Computed values

crystal & space group & method & result & experiment \\
\hline
Cs2NiBi2 & Cmcm & HSE06 & calculated E$_{g}$^dir 1.27 eV & - \\
MoZnAl2 & I4/mmm & r²SCAN & average volume per atom 14.5 Å³/atom & - \\
KNa$_{4}$(CN$_{2}$)$_{2}$(N$_{3}$) & C2/m & r²SCAN & magnetization M 0.00 μB per atom & - \\
iron monoxide (FeO) & Immm & harmonic phonons (r²SCAN+U, with PBEsol+U's Born charges) & softest zone-centre optic mode frequency (r²SCAN+U, negative when imaginary) 285 cm-1; highest zone-centre mode frequency from r²SCAN+U, neglecting LO–TO splitting 345 cm-1; r2SCAN+U frequency of the lowest cell-doubling zone-boundary phonon (imaginary modes listed as negative) -758 cm-1; frequency of the most unstable phonon mode from r²SCAN+U (negative, or 0 if all modes are stable) -758 cm-1; maximum phonon frequency (r2SCAN+U) 584 cm-1 & FeO (rock salt, Fm-3m): highest zone-centre phonon = 320 cm⁻¹ (inelastic neutron scattering) \\
CsAlAs2 & P42/mnm & r²SCAN+rVV10 & magnetization M 0.00 μB per atom & - \\
CaSiF₆ & R3̄ & HSE06, on the structure from r²SCAN+rVV10 & ion-clamped dielectric constant from the HSE06 hybrid functional 1.92 & - \\
strontium disulfide (SrS$_{2}$) & I4/mcm & HSE06 & calculated band-gap energy 2.35 eV & SrS2 (C2/c): band gap = 2.47 eV (nanostructure, diffuse reflectance) \\
Sr2Y5As5 & I4/mmm & r²SCAN+rVV10 & B 51 GPa; shear elastic modulus 32 GPa; modulus of elasticity in tension 80 GPa & - \\
Li$_{2}$Br$_{3}$O$_{2}$(ClO$_{2}$) & P$\bar{1}$ & HSE06 & calculated band-gap energy 3.04 eV & - \\
Y$_{2}$NbRu$_{2}$Os & P4/mmm & PBEsol & formation energy -0.21 eV per atom & - \\
ZnB2Se4 & I-4 & HSE06 & calculated band-gap energy 3.20 eV & - \\
Sr$_{3}$Bi$_{4}$I$_{2}$ & I4/mmm & r²SCAN & spectral width of the transparent region above the lowest plasmon frequency 0.00 eV; spectral bandwidth of optical hyperbolicity 2.00 eV; chroma 18; a* (redness/greenness) -2; CIELAB b* 18; minimum plasma energy over polarizations 0.26 eV & - \\
Cu$_{2}$ZrBr$_{6}$ & Cm & r²SCAN+rVV10 & magnetization M 0.00 μB per atom & - \\
Ir2MoGa & I4/mmm & r²SCAN & average volume per atom 14.6 Å³/atom & - \\
BiTcO$_{4}$ & Cmcm & r²SCAN & formation energy -1.51 eV per atom & - \\
lanthanum orthotantalate (LaTaO$_{4}$) & Cmc2$_{1}$ & at 0 K, r²SCAN & maximum clamped Pockels coefficient r^S 14.50 pm/V; highest ratio of constant-strain n³r to relative permittivity along the field 3.60 pm/V; constant-strain EO figure of merit n³r in the most favorable direction 149.3 pm/V & - \\